As measured, FeBr2 (P-3m1) has a volume of 25.63 Å³/atom (293 K, diffraction). PBE predicts that FeBr2 (#164) has a mean atomic volume of 29 A^3/atom. As measured, Ba2TbNbO6 (I4/m) has a = 5.984, c = 8.482 Å (diffraction). HSE06 predicts that Ba2TbNbO6 (#87) has a lattice parameter a of 5.961 Å and a unit cell dimension c of 8.497 Å. Measurements on Ru2Ge3 (P-4c2) find a band gap of 0.34 eV (high-temperature, thermal gap). r²SCAN0 gives high-temperature Ru2Ge3 (on the r2SCAN structure) a calculated electronic band gap of 1.5 eV. PBE predicts that sulvanite-type Cu3NbSe4 has a ΔHf of -0.5 eV/atom. As measured, ScF3 (Pm-3m) has a = 4.014 Å (295 K, powder X-ray diffraction). vdW-DF2 predicts that ReO3-type ScF3 has a lattice parameter a of 4.094 Å. PBEsol gives orthorhombic LaInO3 (Pnma) a ΔHf of -2.6 eV/atom. When TiOBr (Pmmn) is measured, the band gap is 2.0 eV (single crystal, transmittance edge). G₀W₀@r²SCAN gives TiOBr (Pmmn) (on the r2SCAN+U+rVV10 structure) a calculated minimum direct band gap of 1.68 eV. Experimentally, YH2 (Fm-3m) has a formation enthalpy of -226 kJ/mol. r²SCAN0 predicts that delta-YH2 (Fm-3m) has a ΔHf of -0.8 eV/atom.